Crystal & Symmetry & Case & Theory & Mean atomic volume [A^3/atom] & measured \\
\hline
γ-TiCu & P4/nmm & +3% biaxial strain in the (001) plane & EAM (force field) & 15.1 & unstrained TiCu (P4/nmm): volume 14.22 Å³/atom (diffraction) \\
ordered Ge0.25Si0.75 & P3m1, No. 156 & -0.8% biaxial strain in the (0001) plane & PET-OMat-S (machine-learned potential) & 20.9 & - \\
zinc-blende indium(III) phosphide & F-43m, No. 216 & - & GFN1-xTB (tight binding) & 26.7 & volume 25.41 Å³/atom (diffraction) \\
AgAl & P-3m1 & - & PBEsol & 16.3 & AgAl (R-3m): volume 17.18 Å³/atom (diffraction) \\
TiSiC2 & P-4m2 & - & BLYP & 12.2 & - \\
tetragonal germanium oxide & - & -2.4% biaxial strain in the (001) plane & PBEsol & 9.1 & unstrained GeO2 (P42/mnm): volume 9.20 Å³/atom (diffraction) \\
Nb2CAs MAX phase & - & - & r2SCAN & 14.4 & - \\
NbW2CN2 & P-6m2 & - & PBEsol & 10.3 & - \\
A-type lanthanum(III) oxide & - & - & PBEsol & 15.9 & La2O3 (Ia-3): volume 18.62 Å³/atom (diffraction) \\
antiperovskite La3AlN & Pm-3m, No. 221 & - & PET-MAD-S 1.6 (machine-learned potential) & 26.1 & - \\
B20 cobalt monosilicide & - & - & PET-OMAD-S (machine-learned potential) & 10.5 & - \\
tin monoarsenide & I4mm, No. 107 & - & PET-OMat-S (machine-learned potential) & 25.8 & - \\